Calculated properties

compound	space group	system	theory	result	observed
W2SiTeSe5	P2, monoclinic	-	r2SCAN+rVV10 with independent particles and HSE06's gap	spread of the onset of absorption between polarisations 0.92 eV; electronic permittivity by independent particles 8.46; limiting solar efficiency of a film 500 nm thick 25.5 %; absorption coefficient at 589 nm 8.06 per μm	-
SmCuO3	Pnma, orthorhombic	-	r2SCAN+U with independent particles and r2SCAN+U's gap	spread of the onset of absorption between polarisations 0.13 eV; electronic permittivity by independent particles 9.64; absorption coefficient at 589 nm 26.26 per μm; limiting solar efficiency of a film 50 nm thick 7.4 %	-
Ag7HgZrNb7O24	R3	gap: HSE06, wavelength: 589, thickness: 500	r2SCAN with independent particles and HSE06's gap	spread of the onset of absorption between polarisations 0.04 eV; absorption coefficient at 589 nm 0.00 per μm; limiting solar efficiency of a film 500 nm thick 0.8 %; electronic permittivity by independent particles 5.38; Abbe number 19.4	-
Ag2In2Te3S	C2	-	r2SCAN+rVV10 with independent particles and HSE06's gap	spread of the onset of absorption between polarisations 0.18 eV; electronic permittivity by independent particles 8.44; limiting solar efficiency of a film 500 nm thick 29.2 %; absorption coefficient at 589 nm 8.35 per μm	-
cupric oxide	P6222, hexagonal	-	r2SCAN+U with independent particles and r2SCAN+U's gap	spread of the onset of absorption between polarisations 0.30 eV; electronic permittivity by independent particles 7.70; absorption coefficient at 589 nm 13.91 per μm; limiting solar efficiency of a film 30 nm thick 11.9 %	CuO (C2/c): electronic permittivity = 6.45 (polycrystal, ellipsometry)
Ca2AgO3	Aem2	-	r2SCAN with independent particles and HSE06's gap	spread of the onset of absorption between polarisations 0.08 eV; electronic permittivity by independent particles 9.05; limiting solar efficiency of a film 30 nm thick 22.1 %; absorption coefficient at 589 nm 10.16 per μm	-
GdAu3O6	P-3m1	gap: HSE06, wavelength: 589, thickness: 500	r2SCAN with independent particles and HSE06's gap	spread of the onset of absorption between polarisations 0.02 eV; absorption coefficient at 589 nm 0.00 per μm; limiting solar efficiency of a film 500 nm thick 0.9 %; electronic permittivity by independent particles 5.44; Abbe number 16.7	-
rhombohedral lead zirconate	R3c, rhombohedral	gap: G0W0, wavelength: 589, thickness: 500	r2SCAN+rVV10 with independent particles and G0W0's gap	spread of the onset of absorption between polarisations 0.00 eV; absorption coefficient at 589 nm 0.00 per μm; limiting solar efficiency of a film 500 nm thick 0.0 %; electronic permittivity by independent particles 5.18; Abbe number 26.5	PbZrO3 (Pbam): electronic permittivity = 4.8
LiVWS4	Pmma, orthorhombic	-	r2SCAN+rVV10 with independent particles and HSE06's gap	spread of the onset of absorption between polarisations 0.68 eV; electronic permittivity by independent particles 11.88; absorption coefficient at 589 nm 16.26 per μm	-
hexagonal InGaO3	P63/mmc	gap: HSE06, wavelength: 589, thickness: 500	r2SCAN with independent particles and HSE06's gap	spread of the onset of absorption between polarisations 0.59 eV; absorption coefficient at 589 nm 0.00 per μm; limiting solar efficiency of a film 500 nm thick 1.0 %; electronic permittivity by independent particles 3.76; Abbe number 29.6	-
RbBaTiNbO6	P4mm, tetragonal	-	r2SCAN+rVV10 with independent particles and HSE06's gap	spread of the onset of absorption between polarisations 0.47 eV; electronic permittivity by independent particles 4.97; limiting solar efficiency of a film 500 nm thick 1.2 %; absorption coefficient at 589 nm 0.00 per μm	-
Na2LaTcO6	P21	-	r2SCAN with independent particles and HSE06's gap	spread of the onset of absorption between polarisations 0.06 eV; electronic permittivity by independent particles 5.20; limiting solar efficiency of a film 500 nm thick 8.8 %; absorption coefficient at 589 nm 0.00 per μm	-
CaNb2O4	Pbcm, orthorhombic	-	r2SCAN+rVV10 with independent particles and HSE06's gap	spread of the onset of absorption between polarisations 0.36 eV; electronic permittivity by independent particles 7.50; limiting solar efficiency of a film 500 nm thick 13.1 %; absorption coefficient at 589 nm 0.00 per μm	-
BiCrO3	R3c	gap: G0W0, wavelength: 193, thickness: 500	r2SCAN+U with independent particles and G0W0's gap	spread of the onset of absorption between polarisations 0.05 eV; absorption coefficient at 193 nm 149.96 per μm; limiting solar efficiency of a film 500 nm thick 4.5 %; electronic permittivity by independent particles 6.64; Abbe number 11.8	-
cristobalite-like germanium diselenide	I-42d, tetragonal	gap: HSE06, wavelength: 589, thickness: 500	r2SCAN+rVV10 with independent particles and HSE06's gap	spread of the onset of absorption between polarisations 0.22 eV; absorption coefficient at 589 nm 0.00 per μm; limiting solar efficiency of a film 500 nm thick 5.8 %; electronic permittivity by independent particles 7.14	-
gamma′-gallium selenide	R-3m, rhombohedral	-	r2SCAN with independent particles and HSE06's gap	spread of the onset of absorption between polarisations 1.41 eV; electronic permittivity by independent particles 7.29; limiting solar efficiency of a film 500 nm thick 20.5 %; absorption coefficient at 589 nm 1.25 per μm	GaSe (phase not stated): electronic permittivity = 7 (single crystal, optical dielectric constant)